DFT results

Experimentally, Co2SiO4 (Pnma) at ambient pressure has a volume of 10.62 Å³/atom (diffraction). Calculations on Co2SiO4 in Fd-3m (at 12 GPa) with PET-OMat-S (machine-learned potential) yield a volume of 9.3 Å³ per atom.
Calculations on hcp Mg in P63/mmc (+1.5% biaxial strain in the (10-10) plane) with PET-OMAD-S (machine-learned potential) yield a frequency of the lowest Γ-point optical mode (negative values denote imaginary frequencies) of 118.5 1/cm.
With LDA, we obtain for ordered In0.5Ga0.5As0.5Sb0.5 in R3m (-2% (0001) biaxial strain) a lattice parameter a of 4.183 Å, a unit cell dimension c of 21.44 Å, a mass density of 5.846 g cm⁻³, a mean NN distance of 2.564 Å, a shortest bond length from In to its first coordination sphere of 2.600 Å and a distance from indium to the furthest atom in its first coordination sphere of 2.702 Å.
Calculations on ordered RuGe0.25Si0.75 in R3 (uniaxially strained by -0.75% along [0001]) with HSE06@PBE (remark: doubtful: the step to a band edge, which was taken from another method's bands, may not hold here) yield a calculated minimum direct band gap of 0.370 eV.
Calculations on CoCdCr4O8 in F-43m with LDA (remark: not the ground state) yield a magnetization M of 1.06 μB per atom.
With rSCAN, we obtain for titanium carbide in Fm-3m (same cell size and shape as VC) a density of electronic states g(E) within roughly 0.2 eV on either side of the Fermi level of 0.121 states/eV per atom.
With LDA, we obtain for alpha-MnTe in P63/mmc (-4.5% uniaxial strain along [0001]) (remark: doubtful) a density of electronic states g(E) within roughly 0.2 eV on either side of the Fermi level of 0.413 states/eV per atom.
In the lab, GaP (F-43m) shows a volume of 20.24 Å³/atom (diffraction). With PBEsol, we obtain for wurtzite gallium phosphide a volume of 20.1 Å³ per atom.
When LaSb (Fm-3m) is measured, the volume is 34.35 Å³/atom (diffraction). With PBE, we obtain for rock-salt LaSb in Fm-3m a volume of 35.1 Å³ per atom.
Calculations on NbW in R-3m with PBEsol yield a mass density of 13.58 g cm⁻³, a mean NN distance of 2.743 Å, a lattice parameter a of 3.047 Å, a unit cell dimension c of 12.63 Å and an average W-site bond length (6 nearest neighbors) of 2.743 Å.
Calculations on lithium chromate in Cmcm with MACE-MPA-0 (machine-learned potential) (remark: without LO-TO splitting) yield a highest phonon wavenumber at q = 0 (without LO–TO splitting) of 915 1/cm.
With r²SCAN, we obtain for CaPbZr2O6 in P4/mmm (remark: doubtful: it includes the strain energy of another functional's geometry) an enthalpy of formation of -3.09 eV per atom.
As measured, GeTe (Fm-3m) has a volume of 27.16 Å³/atom (diffraction). With rSCAN, we obtain for β-germanium telluride a volume of 26.6 Å³ per atom.
Calculations on ZrTeO4 in Cmmm with PBEsol yield an effective mass of electrons of 0.41 m_0.
Calculations on ordered Hf0.75Ti0.25W2 in R3m with PET-OMat-S (machine-learned potential) yield a volume of 18.2 Å³ per atom.
With r²SCAN, we obtain for In2GeSnO7 in Cm a reciprocal of the direction-averaged inverse hole effective mass of 2.093 m_0.